DFT results

formula; symmetry; system; method; remark; result; expt.
HfZrAg2Cu2Al2; P-4m2, No. 115; -; PBEsol; without LO-TO splitting; highest phonon wavenumber at q = 0 (without LO–TO splitting) 261 cm^-1; -
BeCd3S4; P-43m, No. 215; under biaxial strain of +1% in the (001) plane, other dimensions fixed; PBEsol; -; "strain-induced change in total energy 1.592 meV atom⁻¹; mean in-plane stress σ∥ (positive = tensile) 1.423 GPa"; -
MgPb2SSe2; Cmc21; -; rSCAN; -; cell volume per atom 27.3 A^3/atom; -
calcite-type zinc(II) carbonate; -; under 3 GPa pressure; DD-RSH-CAM; -; computed minimum vertical band gap 9.367 eV; -
Ga4Al3NP6; R3m, No. 160; -; PET-MAD-S 1.6 (machine-learned potential); -; "arithmetic mean of the Voigt and Reuss shear moduli 47.92 GPa; E_Hill 121.8 GPa; elastic stiffness coefficient c11 152.8 GPa; elastic stiffness coefficient c12 63.98 GPa; elastic stiffness coefficient c13 43.72 GPa; elastic stiffness coefficient c33 191.1 GPa"; -
Ti2IrSi5; C222, No. 21; -; r²SCAN; -; computed energy band gap 0.00 eV; -
rhombohedral barium bismuth oxide; R-3, No. 148; -; HSE06; -; "cell parameter a 6.175 Å; unit-cell edge length c 14.93 Å; mass density 7.969 g/cm³; average nearest-neighbour interatomic distance 2.249 Å"; "a = 6.179, c = 15.039 Å (diffraction); BaBiO3 (orthorhombic): density 7.88 g/cm³"
yttrium orthoniobate (YNbO4); Cmc2_1, No. 36; -; r²SCAN+rVV10; -; electron band mass 1.47 m0; -
HgZn2SeTe2; Imm2, No. 44; -; PBEsol; doubtful: the gap is so narrow that the bands may be inverted; directional harmonic mean hole mass ⟨1/mh*⟩⁻¹ 0.061 m0; -
Sc2YGaN4; C2/m, No. 12; fixed Sc2InGaN4 cell; HSE06; -; computed energy band gap 1.56 eV; -
BaRa3Pd2O6; C2; -; r²SCAN; -; cell volume per atom 18.5 A^3/atom; -
Zr3MoW2Si3; Amm2; -; r²SCAN; -; "mass density 9.039 g/cm³; average nearest-neighbour interatomic distance 2.633 Å; cell parameter a 3.511 Å; unit-cell edge length b 12.19 Å; unit-cell edge length c 7.053 Å; mean distance between the tungsten site and the 12 closest atoms 2.893 Å"; -
Na2CaHfTe4; P2/m, No. 10; under biaxial strain of -2.4% in the (001) plane, other dimensions fixed; optB88-vdW; -; "strain-induced change in total energy 10.21 meV atom⁻¹; mean in-plane stress σ∥ (positive = tensile) -2.345 GPa"; -
Ga3Al2N2P3; I-4m2, No. 119; -; PBEsol; -; E_form -0.46 eV atom⁻¹; -
Zr5Al; Cmmm, No. 65; -; HSE06; -; B0 99 GPa; -
marcasite-type iridium dinitride; -; -; HSEsol; without LO-TO splitting; highest phonon wavenumber at q = 0 (without LO–TO splitting) 1035 cm^-1; -
CoC2N2S2; C2/m; at 2 GPa; r²SCAN+rVV10+SOC; -; "maximum local spin moment 2.517 μ_B; largest orbital moment magnitude on any atom 0.082 μ_B"; CoC2N2S2 (C2/m) at ambient pressure: ordered moment 3.018 μB (for Co, 1.5 K, powder neutron diffraction)
HfZr3Cu2; P4mm, No. 99; -; PET-OMat-S (machine-learned potential); -; cell volume per atom 19.2 A^3/atom; -
In2MnMgF6; Fm-3m, No. 225; -; MACE-MPA-0 (machine-learned potential); -; lowest zone-centre optic mode frequency (negative when imaginary) 35.80 cm^-1; -
HfRhPtZn; I-4m2; -; MACE-MPA-0 (machine-learned potential); -; "arithmetic mean of the Voigt and Reuss shear moduli 71.79 GPa; E_Hill 192.0 GPa; elastic stiffness coefficient c11 261.5 GPa; elastic stiffness coefficient c12 167.2 GPa; elastic stiffness coefficient c13 165.2 GPa; elastic stiffness coefficient c33 249.7 GPa"; -
B2NP; Pmc2_1, No. 26; biaxial ε∥ = +3.6%, (001) plane; PBEsol; -; cell volume per atom 9.2 A^3/atom; -
SrGa2S2Se2; Cccm, No. 66; -; PBEsol; without LO-TO splitting; highest phonon wavenumber at q = 0 (without LO–TO splitting) 368 cm^-1; -
KYIn2Br6; R3; -; HSE06; -; computed energy band gap 4.22 eV; -
TiPd; P4/nmm, No. 129; -; HSE06; -; cell volume per atom 15.7 A^3/atom; TiPd (Pm-3m): volume 16.08 Å³/atom (diffraction)